| formula | space group | case | experiment | theory | remark | result |
|---|---|---|---|---|---|---|
| MgHgZnTe3 | Cm | - | - | PBEsol+D3 | - | electron band mass 0.08 m_e |
| GaAlO<sub>3</sub> | Cm, No. 8 | at p = 1.5 GPa | GaAlO3 (alloy, R-3c): band gap = 6.45 eV (film, XPS energy-loss onset) | PBEsol+D3(BJ) | - | calculated band gap E<sub>g</sub> 3.20 eV |
| LaAl<sub>2</sub>B | P6<sub>2</sub>22, No. 180 | +2% uniaxial strain parallel to [11-20] | - | LDA | - | electronic density of states near the Fermi level (within about 0.4 eV) 0.487 states/eV per atom |
| β-quartz silicon(IV) oxide | - | - | - | GGA-PBEsol | doubtful | m<sub>h</sub>* (harmonic average over directions) 2.965 m_e |
| HfZrGe2O8 | I-4 | +0.75% biaxial strain in the (001) plane | - | SevenNet-0 (machine-learned potential) | - | elastic strain energy 1.514 meV atom⁻¹; average in-plane stress (tensile positive) 2.986 GPa |
| IrRh2NiAl4 | Pmm2 | - | - | SevenNet-l3i5 (machine-learned potential) | - | cell volume per atom 13.4 Å³ per atom |
| PdPtSi<sub>2</sub> | P2<sub>1</sub>/m, No. 11 | -1% uniaxial strain parallel to [010] | - | GGA-PBEsol | doubtful: the k-mesh, or the interpolation on it, may be too coarse | electronic density of states near the Fermi level (within about 0.2 eV) 0.243 states/eV per atom |
| α-NiS | P63/mmc | +2.4% biaxial strain in the (11-20) plane, other dimensions held | - | GGA-PBE | doubtful | average band velocity magnitude at E<sub>F</sub> 3.275 10⁵ m/s |
| Ta<sub>2</sub>NbW<sub>2</sub>C<sub>5</sub> | C2/m, No. 12 | - | - | revTPSS | - | electronic density of states near the Fermi level (within about 0.2 eV) 0.406 states/eV per atom |
| stannous selenide (SnSe) | P4<sub>2</sub>/mmc, No. 131 | - | - | LDA | - | electronic density of states near the Fermi level (within about 0.2 eV) 0.525 states/eV per atom; average band velocity magnitude at E<sub>F</sub> 5.909 10⁵ m/s |
| SrCdSn<sub>2</sub> | Amm2, No. 38 | in the unit cell of CaCdSn<sub>2</sub> | - | GGA-PBEsol | - | electronic density of states near the Fermi level (within about 0.2 eV) 0.374 states/eV per atom; average band velocity magnitude at E<sub>F</sub> 6.815 10⁵ m/s |
| Au<sub>3</sub>CuSn<sub>4</sub> | C2/m, No. 12 | biaxially strained by -3% in the (001) plane | - | LDA | - | cell volume per atom 20.4 Å³ per atom |